Calculated properties

## Ti2Au3 [Cmcm]
GGA-PBEsol results
net magnetization: 0.3 μB/atom

## hexagonal Mo1 S8 W3 [P-6m2]
HSE03 results
theoretical lowest direct bandgap: 1.751 eV
expt.: Mo0.25W0.75S2 (alloy, P63/mmc): band gap 2.27 eV (1 layer, 300 K, scanning tunnelling spectroscopy)

## Sc5SiTe4 [I4/m], +4.5% biaxial strain in the (001) plane, other dimensions held
GGA-PBEsol results
theoretical bandgap energy: 0.0 eV

## ZnPbO3 [R32], R32 order with 57% unlike pairs
GGA-PBEsol results
mean atomic volume: 12 A^3/atom